First-principles data

Formula  Space group  System  Functional  Remark  Result  experiment
MgGeN2 (magnesium germanium nitride)  P3m1, trigonal  under an applied pressure of 4 GPa  PET-OMat-S (machine-learned potential)  -  lowest ω_opt(Γ) (< 0 if imaginary) 141.1 1/cm  -
Ga2S3 (gallium sesquisulfide)  R-3c, rhombohedral  (0001) biaxial strain, ε∥ = +3.6%, ε⊥ = 0  CHGNet 0.3.0 (machine-learned potential)  without LO-TO splitting  highest Γ-point phonon frequency 328 1/cm  unstrained Ga2S3 (Cc): highest zone-centre phonon 411 cm⁻¹ (powder, infrared spectroscopy)
Ga4TeSe2S  Cm  +2.4% biaxial strain in the (001) plane, other dimensions held  rev-vdW-DF2  -  mean nearest-neighbour distance 2.578 angstrom; shortest Se nearest-neighbour distance 2.479 angstrom; distance from Se to its farthest first-shell neighbor 2.488 angstrom  -
ZrTiO4 (zirconium titanate)  P-4m2, tetragonal  under an applied pressure of 5 GPa  PBEsol  -  calculated bandgap 2.39 eV  ZrTiO4 (alloy, Pbcn) at ambient pressure: band gap 3.65 eV (diffuse reflectance at room temperature)
Co3IrSi4  R3, rhombohedral  -  MACE-MPA-0 (machine-learned potential)  -  K0 252 GPa  -
LaBiAl2O6  R32, rhombohedral  -  LDA  -  formation energy per atom -3.14 eV per atom  -
Cs2SnF6 (cesium hexafluorostannate)  Fm-3m, cubic  -  r2SCAN  -  lowest ω_opt(Γ) (< 0 if imaginary) 53.57 1/cm; direction-averaged optical dielectric constant 2.038; static refractive index n(0) averaged over directions 1.427; birefringence n∥ − n⊥ relative to the optic axis 0.000  -
Cu2CdGeO4  P-3m1  -  MACE-MPA-0 (machine-learned potential)  without LO-TO splitting  highest Γ-point phonon frequency 628 1/cm  -